the Ca2Au6Sb(10-10) surface (space group P-3m1) (thickness t = 5.5 Å) was studied in SevenNet-l3i5 (machine-learned potential), where its specific surface energy equals 0.60 J/m2. Within PET-OMat-S+D3(BJ) (machine-learned potential), I substituting for Te (site 1 of 3) in Mo4Se5Te3 (space group P1) (1 in 6) is found to have a substitution energy E_sub of 0.35 eV. Within PET-OMAD-S (machine-learned potential), a P dopant on a Se site (P_Se) (site 3 of 3) in TiMo3S5Se3 (space group P3m1) (on 1 of 9 sublattice sites) (remark: doubtful: it includes the strain energy of another functional's geometry) is found to have a substitution energy E_sub of 0.95 eV. Ga3Al3N5As (space group P3m1) was studied in r²SCAN, where its a-axis lattice constant equals 3.254 Å and its c-axis length equals 16.33 Å. A neutral N self-interstitial (N_i) in Th3P4-type Hf3N4 (28-atom simulation cell) was studied in r²SCAN, where its net spin magnetisation per cell equals 1 Bohr magnetons and its largest atomic spin magnetic moment equals 0.244 Bohr magnetons. Within GGA-PBEsol, the (110) surface of half-Heusler TiRhSb (space group F-43m) (4.3 Å film) is found to have a theoretical direct gap Eg,dir of 0.473 eV. A two-dimensional crystal of Bi5SbS3Te6 (space group Cm) (layer count 1) was studied in r²SCAN+D3(BJ)+SOC, where its hole effective mass mh* harmonically averaged over directions equals 0.588 m0. Ta2WGe3Si3 (space group C2) was studied in r²SCAN+SOC, where its near-Fermi-level density of states (DOS, window half-width ≈ 0.4 eV) equals 0.274 states/eV per atom. the KCN6O2(010) surface (space group P-1) (thickness t = 12.1 Å) was studied in MS1, where its E_vac − E_CBM equals 3.10 eV. Ag3AuIn8 (space group P422) was studied in DFT-LDA (remark: doubtful), where its near-Fermi-level density of states (DOS, window half-width ≈ 0.4 eV) equals 0.339 states/eV per atom. Within HSE, BaLa8Ir4 (space group C2/m) is found to have a theoretical electronic band gap of 0.00 eV. FeCo2Ni (space group P4mm) was studied in HSE, where its theoretical electronic band gap equals 0.00 eV. Within r²SCAN, a Pd dopant on a Pt site (Pd_Pt) in NaPt3O4 (space group Pm-3n) (on 1 of 12 sublattice sites) is found to have an a-axis lattice constant of 5.698 Å, an average bond length at the dopant site (4 nearest neighbors) of 2.022 Å and a relative change in volume per atom of -0.109 %. PbGe3Te12 (space group I4/mmm) was studied in SG4 (remark: doubtful: the cell and its end members may not have kept one structure), where its mixing enthalpy with respect to P4/mmm PbTe3 and P4/mmm GeTe3 equals -1.439 meV/atom. The (010) surface of In2BPAs2 (space group Imm2) (7.8 Å film) was studied in r²SCAN, where its specific surface energy equals 0.53 J/m2. Within GGA-PBEsol, RbSnSe2S (space group P-1) is found to have a Voigt–Reuss–Hill shear modulus of 6.34 GPa, a VRH Young's modulus of 16.57 GPa and a νH of 0.306. Within HSE12s, VTaO4 (space group C2/m) is found to have a theoretical largest eigenvalue gap in the neighborhood of the Fermi level of 3.895 eV, a theoretical energy of the lowest unoccupied state relative to the highest occupied state of 3.895 eV and a largest atomic spin magnetic moment of 1.610 Bohr magnetons. A (010)-oriented film of Nb3WMo2 (t_film ≈ 8 Å, surface ∥ parent {100}_tet, Re replacing the outermost Mo) was studied in HSE, where its theoretical electronic band gap equals 0.00 eV. A neutral Co-on-Ni antisite (site 3 of 3) in Fe2CoNi5 (space group Pbam) (32-atom cell) was studied in GGA-PBEsol, where its near-Fermi-level density of states (DOS, window half-width ≈ 0.4 eV) equals 0.813 states/eV per atom, its spin polarization P close to the Fermi level equals -48.86 %, its net spin magnetisation per cell equals 41.56 Bohr magnetons and its largest atomic spin magnetic moment equals 2.788 Bohr magnetons. Within DD-RSH-CAM, tetragonal BaMoO4 is found to have a theoretical largest eigenvalue gap in the neighborhood of the Fermi level of 7.632 eV and a theoretical energy of the lowest unoccupied state relative to the highest occupied state of 7.632 eV. Experimentally, it has an optical gap of 4.3 eV (scheelite, powder, solid-state synthesis at 900 C, crystallite size 154 nm, UV-Vis absorption). Within r²SCAN, the Cd4SnS5(100) surface (space group I4/mmm) (thickness t = 7.7 Å) is found to have a valence band maximum below the vacuum level of 5.14 eV. A (110)-oriented film of Pt8Pd (~12 Å slab cut parallel to {100} of the cubic parent structure, with Ni occupying the outermost Pt sites) was studied in HSE12s, where its magnetization M equals 0.74 μB per atom. A neutral W vacancy defect (Vac_W) in scheelite-type BaWO4 (space group I4_1/a) (24-atom simulation cell) was studied in DFT-LDA, where its net spin magnetisation per cell equals 6 Bohr magnetons and its largest atomic spin magnetic moment equals 1.471 Bohr magnetons. Within DFT-LDA, the (010) surface of La3Ni4Ga2 (space group C2/m) (4.2 Å film) is found to have a near-Fermi-level density of states (DOS, window half-width ≈ 0.2 eV) of 0.791 states/eV per atom. Within HSE, a (110)-oriented film of LaCN2F (about 13 Å thick, orientation given in the ordered crystal's axes, with chlorine in place of the outermost fluorine) is found to have a theoretical direct gap Eg,dir of 4.381 eV. Within HSE12s, the Zn5S2Te3(100) surface (space group I-4m2) (thickness t = 6.2 Å) (remark: doubtful: it includes the strain energy of another functional's geometry) is found to have a specific surface energy of 0.35 J/m2. Hf2Pt2InBi (space group I-42d) was studied in r²SCAN, where its theoretical largest eigenvalue gap in the neighborhood of the Fermi level equals 0.903 eV and its theoretical energy of the lowest unoccupied state relative to the highest occupied state equals 0.903 eV. Within GGA-PBEsol, a Se dopant on a Cl site (Se_Cl) (site 2 of 2) in RbCl (space group R3m) (on 1 of 14 sublattice sites) (remark: doubtful: two programs disagree under PBEsol) is found to have a largest atomic spin magnetic moment of 0.747 Bohr magnetons. Within rVV10, La2SiBr2 (space group P-3m1) is found to have a theoretical largest eigenvalue gap in the neighborhood of the Fermi level of 0.300 eV and a theoretical energy of the lowest unoccupied state relative to the highest occupied state of 0.300 eV. Within r²SCAN+rVV10, CoCu3Ni (space group Cm) is found to have an enthalpy of formation of 0.10 eV per atom. Within HSE, the Sr2AgGa(010) surface (space group Amm2) (thickness t = 4.5 Å) is found to have a WF of 2.28 eV. Within HSE, the NbPtGe(11-20) surface (space group P-6m2) (thickness t = 10.8 Å) is found to have a theoretical electronic band gap of 0.00 eV. In the lab, bulk NbPtGe (Pnma) shows a band gap of 0 eV (metallic, no gap).